{"formula": "Cu1 F4 Y1", "sg": "I41/a, #88", "xc": "r2SCAN", "E_f [eV atom⁻¹]": -3.3}
{"formula": "cerium mononitride", "sg": "Fm-3m, #225", "xc": "r2SCAN", "E_f [eV atom⁻¹]": -1.7, "experiment": "formation enthalpy = -340.2 kJ/mol, or -1.763 eV/atom (oxide-melt drop solution calorimetry)"}
{"formula": "BaInSe", "sg": "P4/nmm", "xc": "r2SCAN+rVV10", "E_f [eV atom⁻¹]": -1.5}
{"formula": "spinel HgAl2S4", "xc": "r2SCAN", "E_f [eV atom⁻¹]": -1.0}
{"formula": "CaHf4Mo4Sn3B12", "sg": "P-3m1", "xc": "PBEsol", "E_f [eV atom⁻¹]": -0.7}
{"formula": "Cu1 Er1 O6 Y2", "sg": "P-1, #2", "xc": "r2SCAN", "E_f [eV atom⁻¹]": -3.1}
{"formula": "O24 Si1 Sr8 Ti7", "sg": "R-3, #148", "xc": "r2SCAN", "E_f [eV atom⁻¹]": -3.4}
{"formula": "H2 Lu2 O6 Sc2 Se1", "sg": "R-3m, #166", "xc": "vdW-DF-cx", "E_f [eV atom⁻¹]": -2.8}